Crystal & Space group & Case & Method & Remark & Average volume per atom [Å³ per atom] & measured \\
\hline
Hg$_4$Cd$_2$S$_3$Se$_3$ & P3m1 & - & Stillinger-Weber (force field) & - & 26.4 & - \\
KCN & R3m & - & MACE-MPA-0+D3(BJ) (machine-learned potential) & - & 18.8 & - \\
Ni$_3$Fe$_4$Cr & C2 & - & DFT (PBEsol) & doubtful & 10.7 & - \\
SrMg2Ir4Si4 & I-42m & - & PET-MAD-S 1.6 (machine-learned potential) & - & 17.9 & - \\
Ni$_3$Co$_3$FeMn & Cccm & -2% biaxial strain in the (001) plane & MACE-MPA-0 (machine-learned potential) & - & 11.1 & - \\
barium hexafluorozirconate (BaZrF$_6$) & Fm$\bar{3}$m & -1.5% biaxial strain in the (110) plane & DFT (PBEsol) & - & 23.7 & unstrained BaZrF6 (Cmme): volume = 15.02 Å³/atom (293 K, diffraction) \\
copper indium telluride (CuInTe$_2$) & Pmn2$_1$ & - & DFT (r2SCAN) & - & 30.5 & CuInTe2 (I-42d): volume = 29.33 Å³/atom (diffraction) \\
ZrSr$_5$BaO$_8$ & Immm & - & MACE-MPA-0 (machine-learned potential) & - & 18.5 & - \\
InPtSr & Pnma & - & vdW-DF-cx & - & 24.0 & - \\
Zn4SSe2Te & Pmm2 & at 4 GPa & WC & - & 22.1 & - \\
Sb$_2$B$_2$PAs$_3$ & Cm & - & PET-OMat-S (machine-learned potential) & - & 20.8 & - \\
SnPb$_4$S$_2$Se$_3$ & R$\bar{3}$m & - & DFT (r2SCAN) & - & 27.9 & - \\
AlGeTe$_3$ & P$\bar{3}$1m & - & r2SCAN+D3(BJ) & - & 29.7 & - \\
B2 GaCo & - & at 20 GPa & CHGNet 0.3.0 (machine-learned potential) & - & 11.0 & GaCo (Pm-3m) at ambient pressure: volume = 11.98 Å³/atom (diffraction) \\
tungsten trioxide (WO$_3$) & P6/mmm & - & hybrid DFT (HSE06) & - & 10.5 & WO3 (P21/c): volume = 13.22 Å³/atom (diffraction) \\
laitakarite (Bi$_4$Se$_3$) & - & - & PET-OMAD-S (machine-learned potential) & - & 29.6 & volume = 30.08 Å³/atom (diffraction) \\
Ru$_5$Cu$_3$Ni & Imm2 & -0.5% biaxial strain in the (001) plane & DFT (PBEsol) & - & 12.4 & - \\
Co$_7$Mo$_6$ μ phase & - & +1.6% uniaxial strain along [0001] & SevenNet-0 (machine-learned potential) & - & 12.8 & unstrained Co7Mo6 (R-3m): volume = 12.90 Å³/atom (diffraction) \\
Ca2PdCuP2 & P-6m2 & - & DFT (PBEsol) & - & 18.8 & - \\
Co$_2$YGe$_2$ & I4/mmm & - & PET-OMat-S (machine-learned potential) & - & 15.9 & - \\
BiPbAu & P3m1 & - & rSCAN & - & 29.5 & - \\
Sn$_2$Cu & Fm$\bar{3}$m & - & DFT (r2SCAN) & - & 22.1 & - \\
ZnAg$_2$SiO$_4$ & Pc & -0.8% biaxial strain in the (001) plane & DFT (PBEsol) & - & 12.7 & unstrained ZnAg2SiO4 (Pc): volume = 12.98 Å³/atom (diffraction) \\
CrLiKO$_4$ & I$\bar{4}$ & - & DFT (r2SCAN) & - & 17.5 & CrLiKO4 (Pna21): volume = 15.01 Å³/atom (diffraction) \\